1. Co1 Ni1 Si2 Ti2 (space group Pmn2₁, no. 31): MACE-MPA-0 (machine-learned potential) bulk elastic modulus 175 GPa
2. In2GaAsSb2 (space group P3m1), (11-20) surface, 9.0 Å film: DFT-PBE surface energy σ 0.4 J m-2
3. Co1 Fe3 (space group Immm, no. 71): DFT-PBEsol magnetic moment 2.3 μ_B/atom [expt.: Fe0.75Co0.25 (alloy, Im-3m): saturation moment per atom 2.45 μB (magnetization)]
4. WC-type NbN (space group P-6m2), neutral N vacancy, 36-atom cell, Nb-rich: DFT-PBEsol defect formation energy 2.0 eV